First-principles data

MoFe2B4 (Immm) by r2SCAN => largest atomic moment 1.92 μB, magnetisation 0.00 T, size of the spin polarisation at Fermi level 0.00 %, lead of parallel spins over the best other order -86 meV per magnetic atom
La3CoSi2 (Pnma) by r2SCAN (remark: the magnetic order is undecided) => largest atomic moment 1.10 μB, magnetisation 0.00 T, size of the spin polarisation at Fermi level 0.00 %, lead of parallel spins over the best other order -2 meV per magnetic atom
kagome Fe3Sn2 by r2SCAN => largest atomic moment 2.64 μB, magnetisation 1.04 T, size of the spin polarisation at Fermi level 23 %, lead of parallel spins over the best other order 10 meV per magnetic atom; vs experimental value: ordered moment 2.1 μB (single crystal, for Fe, 5 K, saturation magnetization per Fe), net moment 1.26 μB/atom (roughly, at 5 K, by magnetometry, on a single crystal)
FeAlSi (P4mm) by r2SCAN => largest atomic moment 0.83 μB, magnetisation 0.00 T, size of the spin polarisation at Fermi level 0.00 %, lead of parallel spins over the best other order -7 meV per magnetic atom
Ca2Fe7O11 (C2/m) by r2SCANh => largest atomic moment 3.80 μB, magnetisation 0.00 T
CoZn (P4/mmm) by r2SCAN => largest atomic moment 1.82 μB, magnetisation 0.00 T, size of the spin polarisation at Fermi level 0.00 %, lead of parallel spins over the best other order -34 meV per magnetic atom